Calculated properties

Ba1 Ga2 Ni2 in I4/mmm, tetragonal / hybrid DFT (HSE06) / calculated band gap 0.00 eV
ordered Al0.5Ga0.5Ge2Sb in I-4, tetragonal / hybrid DFT (HSE06) / calculated band gap 0.54 eV
Hf1 S8 Sn1 V2 in Pm, monoclinic, 2D sheet, 2 layers thick / DFT (LDA) / calculated band gap 0.00 eV
As3 Cs2 in Fmmm, orthorhombic / AM05 / calculated band gap 0.47 eV
N4 Nb1 Zr4 (100) surface in I4/m, tetragonal, 10.6-Å-thick slab / vdW-DF3-opt1 / calculated band gap 0.00 eV
Po1 Y1 (10-10) surface in Fm-3m, cubic, 6.3-Å-thick slab / DFT (r2SCAN) / calculated band gap 0.00 eV
tetragonal yttrium oxychloride (100) surface, 9.7-Å-thick slab / DFT (r2SCAN) / calculated band gap 4.88 eV
Ag1 Se1 Te1 Y1 in C2/m, monoclinic / hybrid DFT (HSE06) / calculated band gap 2.30 eV
ScHfSn in P4/nmm / hybrid DFT (HSE06) / calculated band gap 0.00 eV
Al1 Ba1 Cu2 in R-3m, rhombohedral / HSE12 / calculated band gap 0.00 eV
Ce1 F1 Te1 in P4/nmm, tetragonal / MS-B86bl / calculated band gap 0.00 eV
Al2 As1 In1 P2 (10-10) surface in P63mc, hexagonal, 3.5-Å-thick slab / PBEsol+D3 / calculated band gap 1.91 eV
Bi2 Ni1 in Pa-3, cubic / hybrid DFT (HSE06) / calculated band gap 0.00 eV
Sr2FeTaO6 in P21/c, (010) surface, 8.4 Å film / DFT (r2SCAN) (remark: not the ground state) / calculated band gap 0.87 eV [lab value: Sr2FeTaO6 (alloy, Pnma): band gap 2.08 eV (nanostructure, diffuse reflectance)]
Ag1 Au1 Br4 Cl2 Cs2 (100) surface in I4/mmm, tetragonal, 15.1-Å-thick slab / DFT (r2SCAN) / calculated band gap 1.02 eV
Ge5 Si1 (10-10) surface in P-62m, hexagonal, film thickness: 11.9 Å, termination: H / hybrid DFT (HSE06) / calculated band gap 1.45 eV
Ir1 Pt1, film with its surfaces parallel to the (001) planes, around 8 Å in thickness / DFT (r2SCAN) / calculated band gap 0.00 eV
Ag5Al3 in C2/m / hybrid DFT (HSE06) / calculated band gap 0.00 eV
In1 La3 Pt3 Sn2 in Amm2, orthorhombic / hybrid DFT (HSE06) / calculated band gap 0.00 eV
As4 Cd1 Ga2 Si1 in I-42m, tetragonal / hybrid DFT (HSE06) / calculated band gap 1.25 eV
Ir1 Si1 Sr1 (100) surface in P4/nmm, tetragonal, 8.2-Å-thick slab / hybrid DFT (HSE06) / calculated band gap 0.00 eV
SeS3 in P1 / revM11 / calculated band gap 6.83 eV
Ag2 Ca4 Ga1 in R-3m, rhombohedral / hybrid DFT (HSE06) / calculated band gap 0.00 eV
H6 Rb3 Rh1 (110) surface in Fm-3m, cubic, 12.2-Å-thick slab / DFT (r2SCAN) / calculated band gap 2.54 eV